Compound & Symmetry & Case & Theory & Remark & Electron affinity [eV] & observed \\
\hline
Li3PS2Se2 & Fmm2 & (110) surface, 8.7 Å film & DFT-PBE & - & 3.61 & - \\
PbBi$_2$Te$_4$ & R3m & two-dimensional (2D) nanosheet, 1L & DFT-r2SCAN & doubtful & 5.49 & - \\
WMoSe$_4$ & - & two-dimensional (2D) nanosheet & rVV10 & - & 3.76 & - \\
AuAlO2 & R-3m & (11-20) surface, 7.2 Å film & DFT-PBE & - & 3.79 & - \\
w-BN & P63mc & (11-20) surface, 7.7 Å film & DFT-r2SCAN & - & 2.35 & BN (cubic, F-43m): electron affinity -0.3 eV \\
Bi$_2$O$_2$Se(101) slab & I4/mmm & film thickness 3.7 Å & DFT (LDA) & - & 3.65 & - \\
CdHgTe2 & P3m1 & (11-20) surface, 6.9 Å film & AM05 & - & 3.44 & - \\
beta-Ge$_3$N$_4$(0001) slab & P6$_3$/m & film thickness 6.2 Å & HSE06@PBE & - & 4.82 & - \\
anti-Ruddlesden–Popper Ca$_4$Bi$_2$O(100) slab & - & film thickness 4.7 Å & DFT-PBEsol & - & 2.63 & - \\
GeSiN2O & P21 & (100) surface, 4.8 Å film & r²SCAN+rVV10 & - & 3.90 & - \\
TiO$_2$(B) & C2/m & (001) surface, film thickness 18.8 Å & DFT-PBEsol & - & 4.42 & TiO2 (phase not stated): electron affinity 4 eV \\
B$_3$P$_2$Sb(11$\bar{2}$0) slab & P3m1 & film thickness 10.2 Å & r²SCAN+D3(BJ) & - & 4.73 & - \\
Cu$_2$O(111) slab & Pn$\bar{3}$m & film thickness 10.0 Å & DFT-PBE & - & 4.33 & Cu2O (cuprite, Pn-3m): electron affinity 3.3 eV (approximate) \\
GaSe & - & neutral Se vacancy in a sheet, 32-site supercell & DFT-PBEsol & doubtful & 3.99 & - \\
InAl4Sb5 & R3m & (11-20) surface, 8.9 Å film & revPBE & - & 3.72 & - \\
Hf$_2$ZrSeS$_5$ & - & two-dimensional (2D) nanosheet & DFT-PBEsol & - & 5.22 & - \\
MnBiSbTe$_4$ & R3m & two-dimensional (2D) nanosheet, 1L & SCAN & - & 4.07 & - \\
α-SnSe & - & two-dimensional (2D) nanosheet, 1L & DFT-HSE06 & doubtful: the k-points may have missed a band edge, or a crossing of bands & 3.16 & SnSe (orthorhombic (GeS-type, Pnma)): electron affinity 4.03 eV ((100) face, photoemission plus optical absorption) \\
Sb2SSeTe & R3m & sheet, 1 layer & DFT (LDA) & doubtful & 4.31 & - \\
rutile ZnF$_2$(110) slab & - & film thickness 13.6 Å & DFT-r2SCAN & - & 4.77 & - \\
In$_2$SiS(11$\bar{2}$0) slab & R3m & film thickness 8.5 Å & r²SCAN+rVV10 & - & 4.42 & - \\
MoSeTe & P$\bar{3}$m1 & two-dimensional (2D) nanosheet, 3 monolayers & DFT-r2SCAN & doubtful & 4.49 & - \\
Ge$_2$SSe & P2$_1$/m & two-dimensional (2D) nanosheet, 1L & DFT-PBEsol & - & 3.45 & - \\
monoclinic HfO$_2$(001) slab & - & film thickness 7.9 Å & DFT-r2SCAN & - & 2.75 & HfO2 (phase not stated): electron affinity 2.5 eV \\
CdI2-type SnSe$_2$ & - & two-dimensional (2D) nanosheet, 1L & PBEsol+D3(BJ) & - & 5.26 & SnSe2 (P-3m1): electron affinity 5.18 eV (n-type) \\
wurtzite InN & P63mc & (10-10) surface, 12.4 Å film & DFT-r2SCAN & - & 4.87 & InN (P63mc): electron affinity 5.7 eV \\
gamma-P$_3$N$_5$(100) slab & Imm2 & film thickness 5.2 Å & DFT-PBEsol & - & 4.69 & - \\
hafnon (HfSiO$_4$) & - & (110) surface, film thickness 11.6 Å & r²SCAN+rVV10 & - & 3.17 & - \\
CsKBr$_2$(11$\bar{2}$0) slab & R$\bar{3}$m & film thickness 5.0 Å & PW91 & - & 1.67 & - \\
orthorhombic InS & Pnnm & (001) surface, 5.9 Å film & HSE06@PBE & - & 4.59 & - \\
cerussite (PbCO$_3$) & - & (010) surface, film thickness 7.9 Å & HSE06@PBE & - & 2.85 & - \\
HfZrS$_4$ & - & two-dimensional (2D) nanosheet & DFT-PBE & - & 5.25 & - \\